Simulation summary

According to DFT (PBEsol), a (111) film of Co (about 10 Å thick, with Fe for the outermost Co) has a WF of 5.23 eV.

At the DFT (PBEsol) level, a neutral Se vacancy (site 1 of 3) in a sheet of PdNb2S3Se3 (27-atom cell) (remark: doubtful) shows a WF of 5.30 eV.

At the DFT-LDA level, TiNbN₂(001) surface [#141] (10.7 Å thick) shows a WF of 3.47 eV.

At the DFT (PBE) level, HfTiSi₂(110) surface [#11] (9.0 Å thick) shows a WF of 3.36 eV.

According to DFT (PBEsol), TiTaCN(112̄0) surface [#160] (9.2 Å thick) has a WF of 3.69 eV.

According to DFT (PBEsol), Ta₂VC₃(010) surface [#71] (6.5 Å thick) has a WF of 3.73 eV.

At the r2SCAN meta-GGA level, C49 TiSi₂(001) surface [#63] (8.8 Å thick) shows a WF of 4.59 eV. When TiSi2 (Fddd) is measured, the work function is 4 eV (approximate mid-value of reported values).

According to r2SCAN+rVV10, HfTiGe₂(010) surface [#38] (3.8 Å thick) has a WF of 4.23 eV.

At the DFT (PBEsol) level, TaZrCN(110) surface [#123] (6.7 Å thick) shows a WF of 2.96 eV.

At the HSE06 hybrid DFT level, the (110) surface of NbTe4 [P4/mcc] (18.4 Å film) shows a WF of 3.62 eV.

At the DFT (PBEsol) level, Au(111) surface (14.2 Å thick) (remark: doubtful) shows a WF of 5.26 eV. Experiment gives the (111) surface of Au (Fm-3m) a work function of 5.26 eV (fcc, single crystal, (111) face).

According to DFT (PBEsol), a sheet of TlGaSeTe [R3m] (1 layer) (remark: doubtful) has a WF of 4.58 eV.

According to DFT-LDA, the (11-20) surface of Ti2C [R-3m] (7.6 Å film) has a WF of 3.35 eV.

At the DFT-LDA level, a 2D sheet of TaNbSe₂Te₂ [#8] (2 layers thick) (remark: doubtful) shows a WF of 5.34 eV.

At the DFT (PBEsol) level, AuIn₄(110) surface [#68] (8.5 Å thick) shows a WF of 4.03 eV.

At the r2SCAN meta-GGA level, Zr₂CN(101̄0) surface [#166] (5.6 Å thick) shows a WF of 3.76 eV.

According to DFT (PBE), a (100) film of Ni2GeSi (about 9 Å thick, with Pd for the outermost Ge) has a WF of 4.84 eV.

According to DFT (PBEsol), orthorhombic PtGe(001) surface (9.1 Å thick) has a WF of 4.74 eV.

At the rev-vdW-DF2 level, a sheet of 1T-TaSe2 [P-3m1] (3 layers) shows a WF of 4.98 eV. When TaSe2 (P63/mmc) is measured, the work function is 5.5 eV (film, 4 layers, in-situ ultraviolet photoemission).

According to DFT (PBEsol), Ti₅NbN₆(100) surface [#12] (9.0 Å thick) has a WF of 3.32 eV.

At the DFT-LDA level, TiPtSi(001) surface [#62] (18.3 Å thick) shows a WF of 4.50 eV.

At the r2SCAN meta-GGA level, the (100) surface of MoPtNi [Imm2] (5.4 Å film) shows a WF of 4.78 eV.

According to PBE+D3(BJ), a 2D sheet of ZrSeTe [#156] (layer number N = 1) has a WF of 4.87 eV.

At the r2SCAN meta-GGA level, a sheet of WZrS3Te (remark: doubtful) shows a WF of 5.41 eV.